DFT results

Q: What does HSE12 give for SrCa2Se3 (space group P-3m1, #164)?
A: The calculated direct gap Eg,dir is 4.214 eV.

Task: estimate the HSE06 result for KAgSe (space group P4/nmm).
Answer: calculated direct gap Eg,dir 1.368 eV

Task: estimate the PBEsol result for Ga2SeI4 (space group I4/mmm).
Answer: calculated direct gap Eg,dir 1.012 eV

Q: What does LAK give for TiSiC2 (space group P6_3mc, #186) (-3% equibiaxial strain in (10-10))?
A: The calculated direct gap Eg,dir is 1.333 eV.

Q: What does LDA give for In5GaAl2O12 (space group P1, #1) ((100) plane strained biaxially by +3%, remaining dimensions unchanged)?
A: The calculated direct gap Eg,dir is 1.573 eV.

Experiment gives unstrained LiZnAs (F-43m) a band gap of 1.51 eV (300 K, optical absorption edge).
Q: What does HSE06 give for Nowotny–Juza LiZnAs (+2% uniaxial deformation along [110], cell otherwise fixed)?
A: The calculated direct gap Eg,dir is 1.468 eV.

Q: What does PBE0-1/3 give for AsPO2F6 (space group P-1, #2) (external pressure of 4 GPa)?
A: The calculated direct gap Eg,dir is 9.148 eV.

Q: What does HISS give for NaRhSe2 (space group R-3m, #166)?
A: The calculated direct gap Eg,dir is 2.389 eV, the harmonic mean of the directional hole effective masses is 0.789 m_0, the Voigt–Reuss–Hill shear modulus is 33.83 GPa, the E_Hill is 86.05 GPa, the elastic constant C11 is 148.2 GPa and the elastic constant C12 is 44.73 GPa.